DFT results

We ran HSE06 hybrid DFT on SrZrN2 in R-3m and found that its volume per atom is 14.4 Å³/atom.

When La₂Ti₂SiO₉ in C2/m is calculated with r²SCAN with independent particles and HSE06's gap, where absorption reaches 1 per μm, the optical absorption edge taken at α = 1 μm⁻¹ is 4.50 eV.

We ran r²SCAN+DMFT at 600 K with J = 0.95 eV and a fixed double counting on FeZn3 in P63/mmc (j: 0.95, double counting: fixed, bands: r2scan, kelvin: 600) and found that its change in resistivity ρ on lowering the assumed scattering rate from Γ to Γ/10 is 12 % and its paramagnetic DMFT electronic thermal conductivity at 600 K is 10.2 W/m-K.

We ran r²SCAN+rVV10 on ZrTiN2 in R-3m and found that its bulk elastic modulus is 275 GPa.

When calcium pyrovanadate in P4₁2₁2 is calculated with r2SCAN meta-GGA, the total magnetic moment per atom is 0.00 μB per atom.

When potassium lutetium magnesium sulfide (KLuMg₆S₈) in R-3m (temperature: 300) is calculated with r2SCAN meta-GGA, the c-axis lattice thermal conductivity at 300 K from the Boltzmann transport equation with r2SCAN is 2.60 W/m-K.

When yttrium aluminum silicide (YAlSi) in Cmcm is calculated with r2SCAN meta-GGA, the mass density is 4.07 g/cm3, the E_hull (compound itself excluded from the hull) is -10 meV/atom, the E_coh per atom is 4.79 eV per atom and the total density of states (TDOS) at E_F is 0.28 per eV per atom.

We ran HSE06 hybrid DFT on Ga₃BN₄ in Cm and found that its calculated min. direct gap is 3.67 eV, its mass density is 5.79 g/cm3 and its E_hull (compound itself excluded from the hull) is 281 meV/atom.

When zinc antimonide (Zn₁₃Sb₁₀) in C2 (temperature: 600, bands: hse06) is calculated with Boltzmann transport at a constant relaxation time (r²SCAN's bands fitted to HSE06's, with spin-orbit coupling), the undoped Seebeck coefficient at 600 K is -155 uV/K.

We ran r²SCAN+D4 on platinum telluride (PtTe₄) in R-3m and found that its E_form is -0.11 eV per atom.

When Lu₂CrSbO₇ in C2/c is calculated with r²SCAN+U, the shear modulus is 112 GPa and the elastic modulus is 281 GPa.

We ran r²SCAN+U on FeAsO4 in I41md and found that its calculated min. direct gap is 1.36 eV and its calculated E_g^SOC is 1.17 eV.

When LiCu₃Re₆Te₃S₈ in R-3c is calculated with r2SCAN meta-GGA, the calculated min. direct gap is 1.51 eV.

We ran r²SCAN+U on β-nickel niobate and found that its volume per atom is 11.4 Å³/atom. Experiment gives NiNb2O6 (Pbcn) a volume of 11.09 Å³/atom (diffraction).

When karrooite (magnesium dititanate) in Cmcm is calculated with HSE06, on the structure from r²SCAN, the ion-clamped dielectric constant from the HSE06 hybrid functional is 4.30.

We ran r²SCANh, of the electrons alone, at long wavelengths on gallium tungsten nitride (GaWN₃) in Cc and found that its Δn is 0.121 and its refr. index is 2.217.